compound; symmetry; system; method; remark; result; expt.
W2RuSi3; R-3m; -; DFT (r2SCAN); -; E_f -0.14 eV atom⁻¹; -
Mg3SbP; Ibca; -; r2SCAN+rVV10; -; calculated minimum direct energy gap 1.10 eV; -
Sc3Ti2Co2Pd13; P4/mmm; double counting: fixed, bands: r2scan, kelvin: 600; r2SCAN+DMFT at 600 K with a fixed double counting; -; minimum of the magnetic-ion character at the VBM and at the CBM (DMFT, 0 if gapless or if the gap is set by a wide band) 0.00 %; -
CoPd5Si3; Amm2; -; DFT-PBEsol; -; mean atomic volume 13.4 Å^3/atom; -
GaSnSbSe5; C2/m; -; r2SCAN+rVV10; -; E_f -0.34 eV atom⁻¹; -
HfPt3In5; P3m1; -; DFT (r2SCAN); -; mean atomic volume 21.8 Å^3/atom; -
CrH2; I4/mmm; (101) surface plane; DFT (r2SCAN); -; E_vac − E_F 4.32 eV; -
FeNi7; P-6m2; (10-10) surface plane; DFT (r2SCAN); -; specific surface energy 2.23 J/m2; -
Ti4Ni3Sn4; P-43m; (100) surface plane, nonmagnetic calculation; DFT (r2SCAN); -; E_vac − E_F 4.08 eV; -
InHfPSe6; P1; -; r2SCAN+rVV10; -; E_f -0.60 eV atom⁻¹; -
Zn3MoO5; Cmc21; -; DFT (r2SCAN); -; "density 6.04 g/cm3; E_compound − E_competing phases 160 meV per atom; E_coh per atom 4.34 eV atom⁻¹"; -
MnCo2As; Cmcm; -; DFT (r2SCAN); -; K_0 125 GPa; -
ZrCo4Cd; F-43m; -; DFT (r2SCAN); -; E_f -0.11 eV atom⁻¹; -
Ni4Pd13Sn3; P4mm; -; DFT (r2SCAN); the magnetic order is undecided; magnetic moment per atom 0.19 Bohr magnetons per atom; -
HgCdO2; R-3m; -; r2SCAN+rVV10; -; E_f -0.89 eV atom⁻¹; -
Rb2Pt3TiI6Cl6; P-1; (100) surface plane; DFT (r2SCAN); perhaps lowered by a distortion; specific surface energy 0.18 J/m2; -
As4Te4ICl3; R3m; -; hybrid DFT (HSE06); -; calculated VBM–CBM gap 1.59 eV; -
NiCoMoS4; P-42m; -; r2SCAN+rVV10; -; magnetic moment per atom 0.43 Bohr magnetons per atom; -
Co3MnSe4; P-4m2; -; r2SCAN+rVV10; -; magnetic moment per atom 0.00 Bohr magnetons per atom; -
Cu3AlAs2; P31m; -; r2SCAN+rVV10; -; "density 6.17 g/cm3; E_compound − E_competing phases 78 meV per atom; E_coh per atom 3.83 eV atom⁻¹; total density of states (TDOS) at E_F 0.14 per eV per atom"; -
Ni; Fm-3m; nonmagnetic calculation; DFT (r2SCAN); -; mean atomic volume 10.4 Å^3/atom; Ni (Fm-3m): volume 10.94 Å³/atom (diffraction)
LaNbSn2; Amm2; -; DFT (r2SCAN); -; "density 7.23 g/cm3; E_compound − E_competing phases 66 meV per atom; E_coh per atom 4.77 eV atom⁻¹; total density of states (TDOS) at E_F 0.59 per eV per atom"; -
Bi2VTe5; Pm; -; r2SCAN+rVV10; -; "density 7.18 g/cm3; E_compound − E_competing phases 95 meV per atom; E_coh per atom 3.10 eV atom⁻¹"; -
Cu2Ta2Se5; P2; -; r2SCAN+rVV10; -; E_f -0.68 eV atom⁻¹; -